LiHgPO₄ [P-42₁m, #113], electrons in the conduction band
functional: r2SCAN+SOC
Seebeck coefficient at 300 K (doping 1e+18 per cm³): -389 μV/K
Seebeck coefficient at 300 K (doping 1e+19 per cm³): -200 μV/K
Seebeck coefficient at 300 K (doping 1e+20 per cm³): -63 μV/K

LiIn(CN₂)₂ [Pbcn, #60]
functional: r2SCAN
rms displacement along one axis at 298 K (Li): 0.161 Å
rms displacement along one axis at 298 K (In): 0.086 Å
rms displacement along one axis at 298 K (C): 0.096 Å
rms displacement along one axis at 298 K (N): 0.113 Å

Cs₂LiY(BH₄)₆ [Fm-3, #202]
functional: r2SCAN
electron Frohlich coupling: 6.98
hole Frohlich coupling: 7.68
mean longitudinal polar phonon: 34 meV

Mn₂FeGe₅ [P-4n2, #118]
functional: r2SCAN
mean phonon frequency (Mn): 221 cm-1
mean phonon frequency (Fe): 207 cm-1
mean phonon frequency (Ge): 159 cm-1

Al₅As₃S₃ [Pmm2, #25]
functional: r2SCAN
electronic permittivity: 6.05
ionic permittivity: 2.57
refractive index: 2.46
birefringence: 0.088
reflectance below the gap: 0.178
electronic polarisability: 37.7 Å³ per formula unit

YSc₃(BO₃)₄ [P-1, #2], electrons in the conduction band
functional: r2SCAN+SOC
Seebeck coefficient at 300 K (doping 1e+18 per cm³): -596 μV/K
Seebeck coefficient at 300 K (doping 1e+19 per cm³): -399 μV/K
Seebeck coefficient at 300 K (doping 1e+20 per cm³): -219 μV/K
Seebeck coefficient at 300 K (doping 1e+21 per cm³): -95 μV/K

BiTeSe [C2/m, #12], electrons in the conduction band
functional: HSE06+SOC
Seebeck coefficient at 600 K (doping 1e+18 per cm³): -57 μV/K
Seebeck coefficient at 600 K (doping 1e+19 per cm³): -304 μV/K
Seebeck coefficient at 600 K (doping 1e+20 per cm³): -168 μV/K
Seebeck coefficient at 600 K (doping 1e+21 per cm³): -102 μV/K

Ca₂ScTaO₆ [P2₁/m, #11], calculated at 300 K
functional: r2SCAN
lattice thermal conductivity within one 100 nm grain (a): 2.9 W/(m K)
lattice thermal conductivity within one 100 nm grain (b): 4.0 W/(m K)
lattice thermal conductivity within one 100 nm grain (c): 2.9 W/(m K)

ErSF [P4/nmm, #129], calculated at 300 K
functional: r2SCAN
frequency below which heat is carried in 100 nm grains (50%): 84 cm-1
frequency below which heat is carried in 100 nm grains (90%): 259 cm-1

Mn₄SiO₄(TeO₃)Br₂ [P2₁/m, #11]
functional: r2SCAN+U+rVV10
vibrational free energy (50 K): 59 meV/atom
vibrational free energy (100 K): 56 meV/atom
vibrational free energy (200 K): 43 meV/atom
vibrational free energy (298 K): 21 meV/atom
vibrational free energy (600 K): -84 meV/atom
vibrational free energy (1000 K): -278 meV/atom

rock-salt tantalum carbide [Fm-3m, #225]
functional: PBEsol+SOC
plasma energy: 8.3 eV
root mean square Fermi speed: 0.96 ×10⁶ m/s
coupling weighted logarithmic mean phonon energy: 23 meV
coupling weighted root mean square phonon energy: 39 meV
lambda times mean square phonon energy: 1200 meV²
phonon energy below which half of lambda lies: 17 meV
experimental value: plasma energy = 7.9 eV (fit to optical phase data)

In₃SbTe₂ (IST) [Immm, #71]
functional: PBEsol+SOC
resistivity at 300 K: 16.0 μΩ cm

Sr2HfS4 [Pbam]
functional: r2SCAN+rVV10
rms displacement at 298 K (S, a): 0.090 Å
rms displacement at 298 K (S, b): 0.091 Å
rms displacement at 298 K (S, c): 0.087 Å

CsIO₃ (cesium iodate) [Pmn2₁, #31]
functional: r2SCAN
remark: signs depend on the cell's orientation
Pockels coefficient (r33): -3.59 pm/V
Pockels coefficient (r51): -2.78 pm/V
Pockels coefficient (r13): -2.60 pm/V
Pockels coefficient (r42): -0.35 pm/V
Pockels coefficient (r23): -0.11 pm/V

ordered Mg₂Ge₀.₅Si₀.₅ [P4/mmm, #123], electrons in the conduction band
functional: HSE06+SOC
Seebeck coefficient at 600 K (doping 1e+18 per cm³): -250 μV/K
Seebeck coefficient at 600 K (doping 1e+19 per cm³): -272 μV/K
Seebeck coefficient at 600 K (doping 1e+20 per cm³): -140 μV/K

TiTaO₄ [Cmm2, #35]
functional: r2SCAN+U
remark: has imaginary modes; without LO-TO splitting
top optical phonon: 849 cm⁻¹